ScInAl2N4 (11-20) [P3m1, trigonal], 8.3 Å film; r2SCAN+D3(BJ); surface energy: 1.8 J m⁻²
ordered Cd0.5Hg0.5Te [P-4m2, tetragonal], arsenic replacing tellurium, 1 in 16; r²SCAN; unit-cell parameter a: 4.617 Å; c-axis lattice parameter: 6.530 Å; average bond length at the dopant site (4 nearest neighbors): 2.585 Å; change in average atomic volume: -1.652 %
CaY2Te2Se2 [P2/m, monoclinic]; HSE06@PBE; calculated band gap: 1.7 eV
ordered WS0.5Se1.5 [P2/m, monoclinic], two-dimensional structure, 1 layer; GGA-PBE; calculated band gap: 1.7 eV
B1 lead monoselenide (001), 12.4 Å film; DFT-LDA; electron affinity: 3.8 eV [experiment: PbSe (Fm-3m): electron affinity 4.2 eV]
cubic strontium titanium trioxide [Pm-3m, cubic], yttrium replacing strontium, 1 in 8; r²SCAN; substitutional energy: -0.1 eV
ordered MoS0.5Se1.5 [P2/m, monoclinic]; r2SCAN+D3(BJ); unit-cell parameter a: 5.656 Å; b: 3.268 Å; c-axis lattice parameter: 12.87 Å; density: 6.435 g/cm3; mean NN distance: 2.462 Å; β angle of the conventional unit cell: 90.49 °
InTe [P-6m2], sheet, 1 layer; PBE+D3(BJ); calculated band gap: 1.6 eV [experiment: InTe (P63/mmc): band gap 1.8 eV (film, 2 layers, scanning tunnelling spectroscopy)]
Pb3Cd2Te5 [C2/m, monoclinic]; GGA-PBEsol; mean atomic volume: 31 Å3/atom
skippenite (Bi2Se2Te) [R-3m], sheet, 3 layers; DFT-LDA; cleavage energy E_cl: 0.3 J m⁻²
Na3Li3Cl4Br2 [C2/m, monoclinic]; DFT-LDA (remark: doubtful: it includes the strain energy of another functional's geometry); mixing energy relative to Li3Cl2Br and Na3Cl2Br in the Immm structure: 17.95 meV atom⁻¹
ordered W0.5Mo0.5Te2 [P-6m2, hexagonal], neutral molybdenum-on-tungsten antisite defect, 24-atom cell, from the pure elements; SevenNet-0 (machine-learned potential) (remark: doubtful: it includes the strain energy of another functional's geometry); formation energy: -0.5 eV
GaGeTe [R-3m], sheet, 2 layers; r2SCAN+D3(BJ); electron affinity: 4.0 eV
B2 CoGa (110) [Pm-3m, cubic], 6.1 Å film; PET-OMat-S (machine-learned potential); surface energy: 1.4 J m⁻²
Rb3TaO8 [I-42m, tetragonal], fluorine replacing oxygen (site 1 of 2), 1 in 16; DFT-LDA; average distance from the dopant atom to the nearest neighboring atom: 2.034 Å; change in average atomic volume: 5.322 %
Fe3Ir4In [Pmmm, orthorhombic]; GGA-PBEsol; unit-cell parameter a: 3.048 Å; b: 4.299 Å; c-axis lattice parameter: 8.584 Å; density: 15.52 g/cm3; mean NN distance: 2.576 Å; average bond length from Ir to its 8 closest atoms: 2.634 Å